Computed values

With r2SCAN, we obtain for monoclinic Zr₂PdNaF₁₁ [#12] a formation enthalpy of -3.39 eV per atom.

With r2SCAN, we obtain for orthorhombic InPO₄ [#62] a formation enthalpy of -2.25 eV per atom.

Calculations on L12 Ru₃Nb with r2SCAN yield a formation enthalpy of -0.15 eV per atom.

With r2SCAN, we obtain for CeRuPO [P4/nmm] a formation enthalpy of -2.23 eV per atom.

Calculations on orthorhombic InLaTe₂ [#38] with r2SCAN+rVV10 yield a formation enthalpy of -1.33 eV per atom.

With r2SCAN, we obtain for Hf5Ga2C3 [R-3m] a formation enthalpy of -0.91 eV per atom.

Calculations on tetragonal NbCu₃O₄ [#121] with r2SCAN yield a formation enthalpy of -1.35 eV per atom.

Calculations on monoclinic USb₂O₆ [#12] with r2SCAN+rVV10 yield a formation enthalpy of -2.29 eV per atom.

With r2SCAN, we obtain for monoclinic NbAlO₄ [#12] a formation enthalpy of -3.04 eV per atom.

With r2SCAN+rVV10, we obtain for Cu2CdSnTe3S [Cm] a formation enthalpy of -0.29 eV per atom.

With r2SCAN, we obtain for hexagonal V₄TiS₈ [#194] a formation enthalpy of -1.22 eV per atom.

Calculations on hexagonal LaF₃ [#185] with r2SCAN yield a formation enthalpy of -4.51 eV per atom. When LaF3 (P-3c1) is measured, the formation enthalpy is -1700 kJ/mol (298.15 K, fluorine bomb calorimetry).